Calculated properties

| formula | space group | system | theory | V/N [Å^3/atom] | measured |
|---|---|---|---|---|---|
| BP (boron monophosphide) | P63/mmc | - | LDA | 15.4 | BP (F-43m): volume = 11.77 Å³/atom (diffraction) |
| wurtzite gallium(III) antimonide | - | external pressure of 0.5 GPa | GGA-PBE | 29.7 | - |